Ag3Sc2InSe6 [#12]; PBEsol; mean atomic volume: 26.2 Å³ per atom
Rb4SSe [#123]; HSE03+SOC; mean atomic volume: 41.5 Å³ per atom
Mg2Pb3S3Se2 [#166], -1% biaxial strain parallel to (10-10); PBEsol; mean atomic volume: 23.2 Å³ per atom
Cr6AlGe [#200]; r2SCAN; mean atomic volume: 11.8 Å³ per atom
TaNbMn [#74]; PET-OMat-S (machine-learned potential); mean atomic volume: 16.1 Å³ per atom
Sc2PN [#123], under 1.5 GPa pressure; MS-PBEl; mean atomic volume: 15.4 Å³ per atom
SrSnC [#129]; optB88-vdW; mean atomic volume: 24.1 Å³ per atom
LiCu2Ni [P4/mmm]; HSE06; mean atomic volume: 11.5 Å³ per atom
Pb4Cd2Se3Te3 [#8]; r2SCAN; mean atomic volume: 29.8 Å³ per atom
wurtzite boron phosphide, +0.5% biaxial strain parallel to (10-10); PET-OMAD-S+D3(BJ) (machine-learned potential); mean atomic volume: 11.4 Å³ per atom [lab value: unstrained BP (F-43m): volume 11.77 Å³/atom (diffraction)]
Sc4InN5 [#71]; r2SCAN+D3(BJ); mean atomic volume: 11.5 Å³ per atom
FrPtF6 [#166]; PBEsol (remark: doubtful: two programs disagree under PBEsol); mean atomic volume: 19.3 Å³ per atom
NbCuRhAl [#99]; OFR2; mean atomic volume: 14.0 Å³ per atom
YGe2 [#191]; r2SCAN; mean atomic volume: 21.5 Å³ per atom
B2PAs [#115], under 16 GPa pressure; LDA; mean atomic volume: 11.3 Å³ per atom
Zr2Pt2GeC [R3m]; r2SCAN; mean atomic volume: 18.1 Å³ per atom
Cs2TeCl4I2 [I4/mmm], at 4.5 GPa; LDA; mean atomic volume: 28.8 Å³ per atom
CdZnSeTe [I212121]; PBEsol; mean atomic volume: 27.9 Å³ per atom
Sc2SeI4 [I4/mmm]; r2SCAN; mean atomic volume: 30.4 Å³ per atom
w-indium nitride; GFN1-xTB (tight binding); mean atomic volume: 17.4 Å³ per atom [lab value: volume 15.39 Å³/atom (diffraction)]
MnP-type PdGe [Pnma]; HSE06; mean atomic volume: 16.0 Å³ per atom [lab value: volume 15.75 Å³/atom (diffraction)]
LiThNSe [#166]; optPBE-vdW; mean atomic volume: 19.4 Å³ per atom
ZnCdAl2Ga2O8 [C2/m]; HISS; mean atomic volume: 10.2 Å³ per atom
barium thioaluminate [#97]; LDA; mean atomic volume: 23.9 Å³ per atom